Simulation summary

r2SCAN+rVV10 gives AgSn2SbTe4 [P4/mmm, no. 123] a formation energy of -0.2 eV per atom.
r2SCAN predicts that KNa2CuC4 [R-3m, no. 166] has a formation energy of 0.2 eV per atom.
r2SCAN+rVV10 gives MnRhP [P4/nmm, no. 129] a formation energy of -0.6 eV per atom.
r2SCAN+U gives Cs3NiO2(O2)2 [P-1, no. 2] an energy above competing phases of 9 meV/atom.
r2SCAN gives NaLi2AsO4 [Pmn21, no. 31] a net magnetic moment of 0.0 μB per atom.
GW (G₀W₀@r2SCAN) predicts that BaS3 [P-421m, no. 113] (start: r²SCAN) has a calculated band gap of 3.0 eV. In the lab, BaS3 (P-421m) shows an optical gap of 2.6 eV (give or take 0.1, at room temperature, from a Tauc plot of transmittance, on a polycrystalline film).
PBE predicts that Sm2RhIn [Fm-3m, no. 225] has a volume of 25 Å³ per atom.
r2SCAN+U predicts that Cr2O3(AsO4) [P21] has a swelling on filling with Li of -4.9 %, a mean voltage on filling with Li of 3.85 V, a mean binding energy of Li in the voids of 3.85 eV per atom, an energy above rivals once filled with Li of 65 meV per atom and a mean voltage of filling it with Li of 3.85 V.
r2SCAN+rVV10 gives Cs3TaTe4 [I-43m, no. 217] a net magnetic moment of 0.0 μB per atom.
r2SCAN predicts that cubic antiperovskite Sr3SbN has a bulk modulus of 50 GPa.
r2SCAN gives AgYSe2 [R-3m, no. 166] a density of 6.10 g/cm³, an energy above competing phases of 39 meV/atom and a cohesive energy of 4.41 eV/atom. As measured, AgYSe2 (orthorhombic, AgErSe2 type, P212121) has a density of 5.79 g/cm³ (X-ray density).
r2SCAN+rVV10 gives TiBeGe [P4/nmm, no. 129] a calculated band gap of 0.0 eV.